Q: What does r2SCAN give for Ga2PAs [Cm, #8] ((010)-plane biaxial strain: +3%, cell clamped out of plane)?
A: The average nearest-neighbor distance ⟨d_NN⟩ is 2.430 Å, the smallest first-neighbour distance of arsenic is 2.470 Å and the longest As bond length in the first coordination shell is 2.518 Å.

Task: estimate the PBE0-1/3 result for Cd4SSe2Te [P-4m2, #115] (+1% strain applied along the [001] axis).
Answer: calculated E_g (direct) 2.566 eV

Q: What does LDA give for GaAlNBi [Pmn21] (+3.6% biaxial strain in the (010) plane)?
A: The near-Fermi-level density of states (DOS, window half-width ≈ 0.2 eV) is 0.301 states/eV per atom.

Task: estimate the PBEsol result for In4PBi2Sb [I-4, #82].
Answer: formation enthalpy 0.0 eV/atom

Task: estimate the WC result for SnPTe3 [P2_1/m, #11].
Answer: calculated energy gap 0.0 eV

Q: What does SevenNet-0 (machine-learned potential) give for SnGeO4 [Cmmm, #65]?
A: The G_VRH is 97.60 GPa, the polycrystalline Young's modulus (Hill) is 251.2 GPa, the VRH Poisson's ratio is 0.287, the v_L (polycrystal) is 7.179 km s⁻¹, the v_t (polycrystal) is 3.924 km s⁻¹ and the elastic Debye temperature θ_D is 583.2 K.

Task: estimate the optB86b-vdW result for Ni7Pt3Fe2 [C2/m, #12] (remark: doubtful: it includes the strain energy of another functional's geometry).
Answer: formation enthalpy -0.1 eV/atom

Q: What does rMS-RPBEl give for Cu2Pt3Rh2 [R3m, #160] (under 16 GPa)?
A: The near-Fermi-level density of states (DOS, window half-width ≈ 0.2 eV) is 1.132 states/eV per atom.

Q: What does HSE06 give for GaNa3 [P4/mmm, #123]?
A: The calculated energy gap is 0.0 eV.

Task: estimate the LDA result for IrCaSr2S6 [P2_1/c, #14] (remark: doubtful: it includes the strain energy of another functional's geometry).
Answer: formation enthalpy -1.5 eV/atom

Task: estimate the LDA result for NbMo3Se8 [P-6m2, #187].
Answer: near-Fermi-level density of states (DOS, window half-width ≈ 0.4 eV) 0.233 states/eV per atom

Task: estimate the PBEsol result for RhFeMnGe [F-43m, #216].
Answer: a-axis lattice constant 5.818 Å, crystallographic density D_x 9.659 g/cm^3 and average nearest-neighbor distance ⟨d_NN⟩ 2.519 Å

Q: What does optPBE-vdW give for Sn2FeBa3O9 [P-3m1, #164] (+0.8% strain applied along the [11-20] axis)?
A: The near-Fermi-level density of states (DOS, window half-width ≈ 0.4 eV) is 0.149 states/eV per atom, the spin polarisation near the Fermi level is 32.38 %, the largest local spin magnetic moment μ_spin is 3.199 Bohr magnetons, the strain energy E_s is 0.408 meV atom⁻¹ and the uniaxial tensile stress (negative in compression) is 1.368 GPa.

Q: What does Tersoff (force field) give for Ge2Si3 [Imma, #74] ((010)-plane biaxial strain: +2%)?
A: The atomic volume is 22 Å3/atom.

Task: estimate the MS2 result for Pb6AgBa [P4/mmm, #123].
Answer: near-Fermi-level density of states (DOS, window half-width ≈ 0.2 eV) 0.383 states/eV per atom

Task: estimate the r2SCAN+rVV10 result for 2H-tungsten(IV) telluride.
Answer: atomic volume 26 Å3/atom

Q: What does HSE06 give for GaB3N2As2 [P-6m2, #187]?
A: The calculated energy gap is 0.0 eV.

Q: What does LDA give for xenon [Fm-3m, #225]?
A: The atomic volume is 50 Å3/atom.

Q: What does AM05 give for wurtzite zinc monosulfide ((11-20)-plane biaxial strain: +3%)?
A: The atomic volume is 20 Å3/atom.
Experimentally, unstrained ZnS (P63mc) has a volume of 19.81 Å³/atom (diffraction).

Task: estimate the PBEsol result for Ni2TiZr2Si3 [Cmc2_1, #36].
Answer: atomic volume 15 Å3/atom

Task: estimate the CHGNet 0.3.0 (machine-learned potential) result for InZnPO [Pmc2_1, #26] (-2.25% strain applied along the [100] axis) (remark: doubtful: it relaxed to a cell whose proportions differ from the given one's by over 8%).
Answer: atomic volume 19 Å3/atom

Q: What does HSE06 give for wurtzite-stannite Cu2ZnGeS4 [Pmn21]?
A: The effective mass of electrons is 0.22 m_0.

Q: What does HSE06 give for ZrHfB4 [P6/mmm, #191]?
A: The near-Fermi-level density of states (DOS, window half-width ≈ 0.2 eV) is 0.092 states/eV per atom.

Q: What does EAM (force field) give for Pd4CoFe5 [Cmmm, #65]?
A: The bulk modulus is 168 GPa.